YCuSi (P63/mmc): calculated and measured properties

Lattice constant a. Calculations give 4.085 Å with DFT-PBEsol and 4.095 Å with DFT-r2SCAN. Experiment gives 4.147 Å (diffraction).

Lattice constant c. Calculations give 7.686 Å with DFT-r2SCAN and 7.481 Å with DFT-PBEsol. Measurements give 7.448 Å (diffraction).

Volume. Calculations give 17.52 Å³/atom with DFT (LDA), 18.26 Å³/atom with OFR2, 18.53 Å³/atom with PET-OMat-S (machine-learned potential), 18.43 Å³/atom with r²SCAN+rVV10, 18.37 Å³/atom with r²SCAN+D3(BJ)-ATM, 18.71 Å³/atom with DFT-PBE, 18.61 Å³/atom with DFT-r2SCAN, 18.66 Å³/atom with MACE-MPA-0 (machine-learned potential), 18.65 Å³/atom with DFT-HSE06, 18.02 Å³/atom with DFT-PBEsol, 18.38 Å³/atom with the RPA on the volume (on r²SCAN's orbitals) and 18.54 Å³/atom with rev-vdW-DF2. Experiment gives 18.49 Å³/atom (diffraction).